PET-OMat-S (machine-learned potential) gives ScInAl2N4 (space group P2/m) a polycrystalline shear modulus in the Voigt-Reuss-Hill approximation of 131.6 GPa and a VRH Young's modulus of 323.2 GPa.

MEAM (force field) predicts that Fe7Co (space group Cmmm) has a polycrystalline shear modulus in the Voigt-Reuss-Hill approximation of 80.82 GPa, a VRH Young's modulus of 211.1 GPa, a Hill-averaged Poisson ratio of 0.306, a vL (polycrystal) of 6.008 km/s, a transverse wave speed cT in a polycrystalline solid of 3.176 km/s and a Debye temperature from elastic wave velocities of 466.2 K.

PET-OMat-S+D3(BJ) (machine-learned potential) gives InS (space group P6_3/mmc) (external pressure of 2 GPa) a polycrystalline shear modulus in the Voigt-Reuss-Hill approximation of 22.38 GPa, a VRH Young's modulus of 57.69 GPa, an elastic stiffness constant C11 of 90.59 GPa, an elastic stiffness constant C12 of 29.24 GPa, an elastic stiffness constant C13 of 24.16 GPa and an elastic stiffness constant C33 of 75.71 GPa.

PET-OMat-S (machine-learned potential) predicts that SrVAs2 (space group P21/c) has a polycrystalline shear modulus in the Voigt-Reuss-Hill approximation of 8.84 GPa, a VRH Young's modulus of 24.55 GPa, a Hill-averaged Poisson ratio of 0.389, a vL (polycrystal) of 3.333 km/s, a transverse wave speed cT in a polycrystalline solid of 1.421 km/s and a Debye temperature from elastic wave velocities of 158.7 K.

MACE-MPA-0 (machine-learned potential) predicts that beta-GaN has a polycrystalline shear modulus in the Voigt-Reuss-Hill approximation of 97.85 GPa, a VRH Young's modulus of 242.0 GPa, an elastic stiffness constant C11 of 222.1 GPa, an elastic stiffness constant C12 of 118.5 GPa and an elastic stiffness constant C44 of 149.6 GPa. Experiment gives GaN (F-43m) a C11 of 285 GPa (4.7 K, picosecond acoustics). Experiment gives GaN (F-43m) a Young's modulus of 293 GPa (film, Berkovich nanoindentation), a C12 of 149 GPa (film, 515 nm, 295 K, surface Brillouin scattering) and a C44 of 157.7 GPa (film, 515 nm, 295 K, surface Brillouin scattering). Experiment gives GaN (P63mc) a shear modulus of 123 GPa (isotropic average of measured elastic constants).

DFT-LDA predicts that CdZn2Te3 (space group P3m1) has a polycrystalline shear modulus in the Voigt-Reuss-Hill approximation of 21.40 GPa, a VRH Young's modulus of 56.31 GPa, an elastic stiffness constant C11 of 82.72 GPa, an elastic stiffness constant C12 of 35.43 GPa and an elastic stiffness constant C13 of 32.29 GPa.

PET-OMat-S (machine-learned potential) gives In2AlAs3 (space group P3m1) a polycrystalline shear modulus in the Voigt-Reuss-Hill approximation of 28.97 GPa, a VRH Young's modulus of 73.57 GPa, an elastic stiffness constant C11 of 96.40 GPa, an elastic stiffness constant C12 of 34.21 GPa, an elastic stiffness constant C13 of 28.40 GPa and an elastic stiffness constant C33 of 105.2 GPa.

GGA-PBEsol predicts that GaAs (space group R-3m) (on the lattice of GaP) has a polycrystalline shear modulus in the Voigt-Reuss-Hill approximation of 43.62 GPa, a VRH Young's modulus of 116.1 GPa, an elastic stiffness constant C11 of 179.1 GPa, an elastic stiffness constant C12 of 85.35 GPa, an elastic stiffness constant C13 of 72.04 GPa and an elastic stiffness constant C33 of 209.9 GPa. As measured, unstrained GaAs (F-43m) has a Young's modulus of 118 GPa. As measured, unstrained GaAs (zincblende, F-43m) has a shear modulus of 48.8 GPa (isotropic polycrystal average).